Calculated properties

Compound  Symmetry  System  expt.  Theory  Remark  Electron affinity [eV]
ordered Ga0.5Al0.5As(010) slab  Cm, monoclinic  8.0 Å thick film  -  HSE06@PBE  -  3.86
zinc silicon nitride(11-20) slab  P3m1, trigonal  6.1 Å thick film  -  PBEsol  -  4.12
monoclinic AlGaO3(001) slab  -  5.6 Å thick film  -  PBEsol  -  4.58
Cs2FI(100) slab  P4/mbm, tetragonal  17.4 Å thick film  -  WC  -  0.70
hafnium germanate(100) slab  Cmmm, orthorhombic  16.5 Å thick film  -  BLYP  -  6.69
NaSb  P21/c  (001) surface, 11.0 Å film  -  LDA  -  2.92
monoclinic zirconium oxide(001) slab  P21/c, monoclinic  5.3 Å thick film  ZrO2 (phase not stated): electron affinity 2.4 eV  LDA  doubtful: the cells may differ in a second way, such as a distortion that only some of them made, so their differences needn't come from the stated change  3.70
AlYScN3(11-20) slab  P3m1, trigonal  9.5 Å thick film  -  PBEsol  -  2.31
CdHgZnS3  P3m1  (11-20) surface, 8.2 Å film  -  PBE  -  4.48
ordered AlP0.5Sb0.5(11-20) slab  R3m, rhombohedral  8.3 Å thick film  -  PBE  -  4.18
ytterbium(II) telluride  -  (001) thin film, about 12 Å thick, with lead in place of the outermost ytterbium  -  r²SCAN  4f levels left out  3.36
ordered InAs0.5Sb0.5(11-20) slab  R3m, rhombohedral  6.7 Å thick film  -  PBE+D3(BJ)  -  4.36
ordered In0.5Ga0.5Se  P3m1, trigonal  two-dimensional (2D) nanosheet, 2L  -  r2SCAN+D3(BJ)  doubtful  4.59
zinc-blende Sn0.5Ge0.5(110) slab  -  4.4 Å film with H-terminated surfaces  -  PBE  -  3.52
antimony tritelluride  R-3m, rhombohedral  two-dimensional (2D) nanosheet, 3L  -  LDA  -  4.63
rock-salt tin(II) selenide(001) slab  -  9.0 Å thick film  SnSe (orthorhombic (GeS-type, Pnma)): electron affinity 4.03 eV ((100) face, photoemission plus optical absorption)  RPBE  -  3.68
4H-stannic sulfide  -  two-dimensional (2D) nanosheet, 4L  SnS2 (P-3m1): electron affinity 4.16 eV (single crystal, 300 K, slight surface contamination, possible band bending, XPS and IPES)  r2SCAN+rVV10  -  5.37
ordered ZnSe0.5Te0.25S0.25(100) slab  I-42m, tetragonal  11.4 Å thick film  -  PBEsol  -  4.15
SnGe2SeTe2(010) slab  Cm, monoclinic  8.5 Å thick film  -  PW91  -  3.93
GeSiO4  P-421m  (100) surface, 6.5 Å film  -  PBE  -  5.55
B1 rubidium chloride(001) slab  -  9.8 Å thick film  RbCl (Fm-3m): electron affinity 0.5 eV (film, photoelectric yield with synchrotron radiation)  HSE06@PBE  -  1.01
ordered Mo0.75W0.25STe  -  two-dimensional (2D) nanosheet  -  r²SCAN  doubtful  4.88
karrooite (MgTi2O5)  Cmcm  (010) surface, 9.8 Å film  -  HSE06  -  4.55
cadmium metaarsenate(11-20) slab  P-31m, trigonal  7.3 Å thick film  -  PBE  -  5.84
CrAsS4  -  two-dimensional (2D) nanosheet  -  PBE  not the ground state  5.53
In2Si2O7  C2/m  (110) surface, 15.4 Å film  -  LDA  -  5.17
BaSeS3(001) slab  P21/m, monoclinic  6.8 Å thick film  -  RPBE  -  3.48
CuAgLi4Sb2(11-20) slab  R3m, rhombohedral  6.9 Å thick film  -  vdW-DF-C09  -  3.48
NaBaP  P-62m  (10-10) surface, 13.6 Å film  -  HSE06@PBE  -  1.62
In3NAs2  I-4m2  (100) surface, 4.1 Å film  -  r²SCAN  -  4.32
zinc-blende AlP  F-43m  (110) surface, 3.9 Å film  -  PBE  -  3.74
LaAsO3(001) slab  P21/m, monoclinic  18.2 Å thick film  -  PBEsol  -  2.47